Calculated properties

At the PBEsol level, rhombohedral Li7SbO6 in R3, no. 146 shows a calculated band gap of 3.71 eV.

At the PBEsol level, rhombohedral MgCd3Zn3Se7 in R3m, no. 160 ((0001) biaxial strain, ε = +1.5%) shows a strain normal to the (0001) plane of -1.155 %.

At the PBE+D3(BJ) level, HfPtS4 in C2/m shows a formation energy of -0.98 eV per atom.

At the PBEsol level, trigonal K2PdC2 in P-3m1, no. 164 ((10-10) biaxial strain, ε = -0.75%) shows a calculated smallest direct gap of 1.302 eV. In experiments on unstrained K2PdC2 (P-3m1), the smallest direct gap is 2.55 eV (powder, diffuse reflectance).

According to SevenNet-l3i5 (machine-learned potential), orthorhombic Co3IrSi8 in Cmmm, no. 65 has a lowest optical phonon at the zone centre (negative if imaginary) of 36.36 cm⁻¹.

At the r2SCANh level, ZrSiO4 in P-421m shows a calculated band gap of 4.13 eV. In the lab, ZrSiO4 (amorphous) shows a band gap of 6.0 eV.

At the r²SCAN level, trigonal K3NaCr2O8 in P-3m1, no. 164 (remark: doubtful: it includes the strain energy of another functional's geometry) shows a formation energy of -2.12 eV per atom.

According to PBE, gamma-Si3N4 in Fd-3m (remark: doubtful) has a hole mass (harmonic mean over directions) of 0.770 m_e.